Task: estimate the WC result for the (11-20) niobium monosulfide surface (space group P-6m2, No. 187) (4.9 Å thick film) (remark: doubtful: it includes the strain energy of another functional's geometry).
Answer: surface energy σ 1.23 J m⁻²

Task: estimate the DFT-LDA result for AuAgSSe (space group R3m, No. 160).
Answer: volume 22.6 Å³/atom

Task: estimate the PET-OMat-S (machine-learned potential) result for the (110) zinc-blende ZnTe surface (6.4 Å thick film).
Answer: surface energy σ 0.25 J m⁻²
In experiments on the (110) surface of ZnTe (F-43m), the surface energy is 0.56 J/m² ((110) face, fracture energy, fracture experiments).

Q: What does DFT (PBE) give for InY5N6 (space group C2/m, No. 12)?
A: The ρ is 6.144 g/cm³, the average distance from each atom to its closest neighbor is 2.416 Å, the length of lattice vector a is 17.81 Å, the unit cell dimension b is 3.454 Å, the c is 5.980 Å and the conventional-cell β is 109.0 °.

Q: What does MACE-MPA-0 (machine-learned potential) give for Hf4SnSrBa2O12 (space group I4/mmm, No. 139)?
A: The volume is 14.5 Å³/atom.

Q: What does HSE03 give for a sheet of orthorhombic germanium monosulfide (1-layer)?
A: The theoretical bandgap energy is 2.16 eV.
Experimentally, GeS (Pnma) has a band gap of 1.6 eV (nanostructure, 60 layers, absorption edge).

Task: estimate the DFT (PBEsol) result for the (110) surface of Mo5As4 (space group I4/m) (13.5 Å film).
Answer: average distance from each atom to its closest neighbor 2.508 Å, distance between the top and bottom atomic planes of the slab 11.56 Å and minimum interatomic distance 2.472 Å

Task: estimate the r2SCAN meta-GGA result for the (11-20) IGZO surface (space group R3m, No. 160) (4.9 Å thick film).
Answer: CBM depth below vacuum 4.38 eV

Q: What does r2SCAN+D3(BJ) give for VTi2S4Se2 (space group P3m1, No. 156)?
A: The mean density of states in a window of roughly ±0.4 eV centred on E_F is 0.329 states/eV per atom, the spin polarization near the Fermi level is 56.04 % and the max. atomic spin moment m_s is 1.159 μB.

Q: What does DFT (PBEsol) give for Th3Y (space group Pm-3m, No. 221)?
A: The mean density of states in a window of roughly ±0.4 eV centred on E_F is 1.587 states/eV per atom.

Q: What does HSE06@PBE give for the (001) surface of Na3SbS4 (space group I-43m) (10.7 Å film)?
A: The CBM depth below vacuum is 3.80 eV.

Q: What does PBE0 give for a neutral missing silicon atom (VSi) (site 5 of 5) in SnSi5 (space group P3m1, No. 156) (24 atoms per supercell) (remark: doubtful)?
A: The total magnetization of the cell is 0.500 μB and the max. atomic spin moment m_s is 0.102 μB.

Task: estimate the MEAM (force field) result for NiCo2Fe3 (space group P-3m1, No. 164) (remark: without LO-TO splitting).
Answer: top zone-centre optical mode 295 cm⁻¹

Task: estimate the r2SCAN meta-GGA result for Sb substituting for Te (site 1 of 2) in Al2TeSe (space group P3m1) (1 in 8) (remark: doubtful).
Answer: total magnetization of the cell 0.328 μB and max. atomic spin moment m_s 0.026 μB

Q: What does DFT (PBEsol) give for the (110) surface of Ti2ZnSn (space group Pmmm) (4.7 Å film)?
A: The electron work function is 4.56 eV.

Task: estimate the DFT (PBEsol) result for Bi2SnZn (space group R3m, No. 160).
Answer: formation enthalpy 0.11 eV atom⁻¹

Task: estimate the revPBE+D3(BJ) result for Al4P3Sb (space group Amm2).
Answer: theoretical largest eigenvalue gap in the neighborhood of the Fermi level 0.439 eV and theoretical HOMO-LUMO gap 0.439 eV

Q: What does BLYP give for the neutral copper interstitial (Cu_i) in Bi2PbTe4 (space group R3m, No. 160) (relative to the pure elements, supercell of 28 atoms) (remark: doubtful: it includes the strain energy of another functional's geometry)?
A: The E_form is 0.98 eV.

Task: estimate the DFT (PBE) result for IrPtRh2Ni2Al6 (space group I4mm) (remark: doubtful: the average over energy may be far from the value at the Fermi level itself, and can even change the other way).
Answer: mean density of states in a window of roughly ±0.4 eV centred on E_F 0.380 states/eV per atom

Q: What does PBE+D3(BJ) give for a sheet of Hf3ZrSe8 (space group P-3m1) (2 layers)?
A: The CBM depth below vacuum is 5.10 eV.

Q: What does DFT (PBEsol) give for the (100) tetragonal diplatinum silicide surface (9.8 Å thick film)?
A: The average distance from each atom to its closest neighbor is 2.436 Å, the distance between the top and bottom atomic planes of the slab is 7.995 Å and the minimum interatomic distance is 2.404 Å.

Task: estimate the DFT (PBE) result for a neutral S vacancy (next to 2 Mo and 1 W) in a sheet of W2MoS6 (27-atom cell).
Answer: CBM depth below vacuum 4.63 eV

Task: estimate the DFT (PBEsol) result for a gallium atom occupying an aluminum lattice site (GaAl) (next to 1 As and 3 P) in Al2PAs (space group Cm, No. 8) (biaxially strained by -3.6% in the (11-20) plane ({110} in cubic notation), substituted fraction 1/18).
Answer: length of lattice vector a 6.581 Å, unit cell dimension b 4.046 Å, c 6.583 Å, average of the 4 shortest interatomic distances from the doping site 2.372 Å and per-atom volume change ΔV/V_0 -0.063 %

Q: What does r2SCAN meta-GGA give for the (010) MnP-type nickel germanide surface (5.2 Å thick film)?
A: The mean density of states in a window of roughly ±0.4 eV centred on E_F is 0.509 states/eV per atom.